[an index that was given by hand] tetragonal Hf₄NiAs in I422, gap: HSE06 (remark: with an index that was given by hand): mask ΔBF between two pitches = 7.0 nm, absorber thickness for OD = 3 at λ = 193 nm = 76 nm, dense-line contrast of the mask = 97.1 %, optical constant n of the film at a wavelength of 193 nm = 1.52, optical constant k of the film at 193 nm = 1.42
[r²SCAN] MgHfIr2 in Fm-3m: enthalpy of formation = -0.91 eV per atom
[phonons alone in PBEsol, at 300 K, with spin-orbit coupling] tetragonal Ag₃Cd in I4/mmm: phonon-limited electrical resistivity at room temperature including spin-orbit coupling = 2.76 uOhm cm, electron mean free path at room temperature including spin-orbit coupling = 31.5 nm
[r²SCAN] spinel CuRh₂S₄ in Fd3̄m: shear modulus = 37 GPa, elastic modulus = 101 GPa
[r2SCAN+rVV10] tetragonal Ni₃CuBe₂(1 0 3) surface in P4/mmm, spin-restricted: WF = 5.16 eV
[r2SCAN, of the electrons alone, at long wavelengths] monoclinic ZrSnO₄ in P2/c: birefringence magnitude = 0.070, refr. index = 2.094
[a fit to the RPA's screening (on r2SCAN's bands)] rhombohedral La₄Ti₂SnO₁₂ in R3̄: screening wave vector = 1.45 Å⁻¹
[r²SCAN] tetragonal Sr₃Hg₂ in P4/mbm: compression modulus = 25 GPa
[Boltzmann equation in r2SCAN] orthorhombic BaSi₆N₈ in Imm2: coherence fraction κC/(κP + κC) at room temperature from r2SCAN BTE calculations = 1.38 %, average frequency-normalised phonon linewidth at room temperature (Boltzmann transport, r2SCAN) = 0.50 %
[r2SCAN+rVV10] monoclinic AgCdGaTe₃ in Cm: shear modulus = 15 GPa, elastic modulus = 41 GPa
[r²SCAN] Cu: atomic volume = 11.4 Å^3/atom [lab value: volume 11.81 Å³/atom (diffraction)]
[r2SCAN+rVV10] NiInSb in F-43m: intermediate principal plasma energy normalized to the largest = 1, solar-weighted absorptance of a planar surface = 43 %, daylight transmittance at a film thickness of 10 nm = 14 %, Q_LSP (−ε′/ε″) at 633 nm = 0.00, reflectivity R(λ = 633 nm) = 61 %, difference in %R between polarizations (λ = 633 nm) = 0 points
[r²SCAN] hexagonal LuMn₃B₂(213̄1) surface in P6/mmm: surface energy = 2.29 J/m²
[Boltzmann equation in r2SCAN] HfMoSb4 in Cm: coherence fraction κC/(κP + κC) at room temperature from r2SCAN BTE calculations = 0.69 %, average frequency-normalised phonon linewidth at room temperature (Boltzmann transport, r2SCAN) = 0.61 %
[r²SCAN] orthorhombic Ca₂GaPN₄ in Pmn2₁: atomic volume = 13.1 Å^3/atom
[DD-RSH-CAM with spin-orbit coupling] monoclinic K₂WO₄ in C2/m: calculated energy gap = 8.74 eV